Crystal	Space group	System	Functional	Remark	Result	experiment
W2SeTe3	C2/m	sheet, 1 layer	GGA-PBEsol	-	hole conductivity effective mass (directional harmonic mean) 0.430 m_0	-
LaZnPO	#129	bismuth on the zinc site (Bi_Zn), under -2.4% of biaxial strain in the (001) plane (on the ordered crystal's own axes), 1 in 8	LAK	doubtful: it includes the strain energy of another functional's geometry	energy of substitution 5.2 eV	-
SrCuSb	#194	-	GGA-PBEsol	doubtful	density of states within about 0.4 eV of the Fermi energy 0.138 states/eV per atom	-
alpha-ZrNI	Pmmn	sheet, 1 layer	PBE+D3(BJ)	-	m_e* 0.28 m_0	-
4H-SiC	-	-	r²SCAN	-	mean atomic volume 10 A^3/atom	SiC (R3m): volume 10.36 Å³/atom (diffraction)
marcasite FeS₂(001) surface	-	6.8 Å film	PET-OMat-S (machine-learned potential)	-	surface energy σ 1.2 J/m2	-
B2 RuZr(110) surface	-	13.7 Å film	GGA-PBEsol	-	work function 4.2 eV	-
Y₂Sc₃N₅(010) surface	#71	4.7 Å film	GGA-PBE	-	VBM depth below vacuum 3.0 eV	-
YCo₂Ni₂B	#21	-	TPSS	doubtful: it includes the strain energy of another functional's geometry	energy relative to the composition-weighted average of YNi₄B and YCo₄B in their P6/mmm forms 13.62 meV atom⁻¹	-
Cu2Sb	P4/nmm	(001) surface, 12.3 Å film	LDA	doubtful: it includes the strain energy of another functional's geometry	surface energy σ 0.8 J/m2	-
GeSi4C	P3m1	(11-20) surface, 5.4 Å film	MS2	doubtful: it includes the strain energy of another functional's geometry	surface energy σ 1.0 J/m2	-
Cu₂TeS₂Se₂	#42	2D slab, 1 layer	LDA	doubtful: the gap is so narrow that the bands may be crossed or inverted	calculated bandgap energy 0.1 eV	-